First-principles data

When In5AlN6 [P31m] is calculated with HSE, the computed smallest direct gap is 1.289 eV.
When tetragonal HfO2 [I41/amd] (in the unit cell of TiO2) is calculated with GGA-PBEsol (remark: without LO-TO splitting), the highest zone-center phonon frequency is 890 cm-1. Experiment gives unstrained HfO2 (P21/c) a highest zone-centre phonon of 773 cm⁻¹ (Raman scattering).
We ran PBE+D3(BJ) on rhombohedral InSbSe2Te [R3m] and found that its volume is 27.4 Å³/atom.
When GeSiO4 [Cmmm] is calculated with GGA-PBEsol, the volume is 8.7 Å³/atom.
When WC-type NbN [P-6m2] (+1.2% shear strain between [1-100] and [11-20]) is calculated with WC, the density of states within about 0.2 eV of the Fermi level is 0.124 states/eV per atom, the energy relative to the unstrained cell is 0.907 meV/atom and the shear stress is 2.257 GPa.
When PbGeO3 [Cm] is calculated with GGA-PBEsol (remark: doubtful: the gap is so narrow that the bands may be crossed or inverted), the computed smallest direct gap is 0.624 eV.
We ran GGA-PBE on trigonal PbSi2Ge3 [P3m1] (in the unit cell of SnSi2Ge3) and found that its density of states within about 0.2 eV of the Fermi level is 0.149 states/eV per atom.
When RuO2 [P42/mnm] is calculated with LAK (remark: doubtful: it includes the strain energy of another functional's geometry), the formation energy is -1.35 eV/atom. When it is measured, the formation enthalpy is -72.8 kcal/mol (298 K).
When hexagonal Ba2Sr2Ni3F14 [P-62m] is calculated with PBE+U, the formation energy is -3.40 eV/atom.
When rhombohedral CaFe4O8 [R-3m] is calculated with GGA-PBEsol, the density of states within about 0.4 eV of the Fermi level is 0.624 states/eV per atom, the spin polarisation near the Fermi level is -99.00 % and the largest spin moment on one atom is 1.318 μB.
When tetragonal Zn4SnSiO8 [I-4] (in the unit cell of Zn4GeSiO8) is calculated with GGA-PBEsol (remark: doubtful), the hole mass (harmonic mean over directions) is 4.195 m_e.
We ran GGA-PBE on rhombohedral MgCd4O5 [R-3m] and found that its density is 7.150 g/cm³, its mean distance to the nearest neighbour is 2.324 Å, its lattice constant a is 3.297 Å, its lattice constant c is 41.01 Å and its mean distance from the Cd site to its 6 nearest neighbours is 2.379 Å.
We ran PBE+D3(BJ) on Al2B2N3Sb [R3m] and found that its formation energy is -0.49 eV/atom.
We ran GGA-PBEsol on monoclinic InGa2N3 [Cm] and found that its volume is 12.6 Å³/atom.
When L10 MgIn (+2% biaxial strain parallel to (110)) is calculated with AM05, the lowest optical phonon at the zone centre (negative if imaginary) is 126.9 cm⁻¹.
When monoclinic Sc2Ta2Al3GaSi4 [C2] (-1% biaxial strain parallel to (001)) is calculated with GGA-PBEsol, the density of states within about 0.4 eV of the Fermi level is 0.653 states/eV per atom.